First-principles data

* tantalum diselenide, 2D sheet: PBE workfunction 4.63 eV
* ReNiP [F-43m]: PBE calculated electronic band gap 0.00 eV
* B₂Te₅ [I4/m, no. 87]: LDA electron effective mass m* 0.34 mₑ
* SrCaCu2Se4 [P4/mmm]: PBE cell parameter a 4.897 Å, lattice parameter c 8.160 Å, D_calc 4.843 g/cm^3, mean nearest-neighbour (NN) spacing 2.643 Å, minimum distance from Ca to its nearest neighbors 3.131 Å, maximum first-shell Ca–neighbour separation r_max 3.131 Å
* In₃P₂Sb [Imm2, no. 44]: r2SCAN directional harmonic mean hole mass ⟨1/mh*⟩⁻¹ 0.081 mₑ
* BaPbZrNbO₆ [P4mm, no. 99]: PBE E_f -2.63 eV per atom
* ordered PtGe₀.₅Si₀.₅ [Cm, no. 8]: PBEsol (remark: doubtful: it includes the strain energy of another functional's geometry) E_f -0.56 eV per atom
* Hf₃ZrCN₃ [I4mm, no. 107]: PBEsol V/N 11.8 Å³/atom
* nickel digermanide [P3̄m1, no. 164]: MACE-MPA-0 (machine-learned potential) bulk modulus K 85 GPa
* NaBaZrBiO₆ [P4/nmm, no. 129]: PBEsol (remark: doubtful: it includes the strain energy of another functional's geometry) relative energy vs. F4̄3m ordering -4.498 meV/atom
* BaPd2PGe [P4mm]: PET-MAD-S 1.6 (machine-learned potential) lowest zone-center optical phonon frequency (negative if imaginary) 103.4 cm^-1
* GdYBi₂ [R3̄m, no. 166], using the GdYSb₂ cell parameters: PBEsol+U calculated electronic band gap 0.00 eV
* In₂AlNAs₂ [P3m1, no. 156]: PBEsol E_f -0.22 eV per atom
* GaAlN₂O₈ [C2, no. 5]: PBE cell parameter a 6.234 Å, unit cell dimension b 6.456 Å, lattice parameter c 6.621 Å, D_calc 3.150 g/cm^3, mean nearest-neighbour (NN) spacing 1.458 Å, ∠(a, c) of the conventional cell 90.56 deg
* MnPdNi2 [R3m]: r2SCAN (remark: not the ground state) electronic density of states near the Fermi level (within about 0.2 eV) 0.909 states/eV per atom, Fermi-surface average of vF 3.227 10⁵ m/s, spin polarisation of the electronic states near the Fermi level -67.32 %, maximum local spin moment 3.608 Bohr magnetons
* Bi₂Te₂Se, 2D sheet, biaxial in-plane strain ε = -1%: r2SCAN+D3(BJ) ionization potential 5.53 eV
* hcp rhenium, at a pressure of 5 GPa: rSCAN electronic density of states near the Fermi level (within about 0.2 eV) 0.798 states/eV per atom, Fermi-surface average of vF 5.787 10⁵ m/s
* ZrZn₃ [Fm3̄m, no. 225]: PET-MAD-S 1.6 (machine-learned potential) bulk modulus K 90 GPa
* RbAgO [I4/mmm, no. 139]: RPBE (remark: doubtful: it includes the strain energy of another functional's geometry) E_f -0.70 eV per atom
* palladium(II) selenide [P4₂/m, no. 84], uniaxially strained by +2% along [100]: MACE-MPA-0 (machine-learned potential) energy relative to the unstrained structure 1.535 meV/atom, uniaxial stress (tension positive) 1.200 GPa
* Ba₂SnTiO₆ [Pmm2, no. 25]: PBE lowest zone-center optical phonon frequency (negative if imaginary) -233.1 cm^-1, one-third of the trace of the high-frequency dielectric tensor 5.194
* rhombohedral chromium trichloride: rVV10 maximum local spin moment 2.584 Bohr magnetons [lab value: ordered moment = 2.86 μB (for Cr, at 5.5 K, by neutron diffraction, on a single crystal)]
* TiPtSe₄ [P2/m, no. 10]: PET-OMat-S (machine-learned potential) (remark: doubtful: it includes the strain energy of another functional's geometry) E_f -0.65 eV per atom
* Ge4S2SeTe [Pm], +2% biaxial strain in the (001) plane: rev-vdW-DF2 directional harmonic mean hole mass ⟨1/mh*⟩⁻¹ 0.899 mₑ, energy relative to the unstrained structure 4.481 meV/atom, mean biaxial stress (tension positive) 1.493 GPa
* CdZn4S5 [P3m1], -1% biaxial strain in the (0001) plane: r2SCAN V/N 20.4 Å³/atom
* CaCo₂SnO₆ [R32, no. 155], at a pressure of 3 GPa: PBEsol (remark: doubtful: the gap is so narrow that the bands may be crossed or inverted) calculated electronic band gap 0.08 eV
* Hg3Se2Te [P3m1]: Stillinger-Weber (force field) (remark: without LO-TO splitting) ω_max(Γ) 210 cm^-1
* InHgO [Cmme, no. 67], at a pressure of 9 GPa: rSCAN calculated electronic band gap 0.00 eV
* BaSrRu₂O₆ [Imm2, no. 44]: revTPSS magnetic moment 0.39 μB/atom
* Li₂MnF₄ [Cmmm, no. 65], +1% isotropic strain within the (001) plane: PBEsol cell parameter a 5.794 Å, unit cell dimension b 8.685 Å, lattice parameter c 3.146 Å, D_calc 3.038 g/cm^3, mean nearest-neighbour (NN) spacing 1.898 Å, minimum distance from Li to its nearest neighbors 1.842 Å
* CsHgBr3 [Pm-3m], at 0.5 GPa: PBE V/N 35.9 Å³/atom [lab value: CsHgBr3 (Pm-3m) at ambient pressure: volume = 38.42 Å³/atom (diffraction)]
* CdMgBr₂I₂ [Pmm2, no. 25], +3.6% shear, axes [010] and [001]: PBE+D3(BJ) calculated electronic band gap 2.27 eV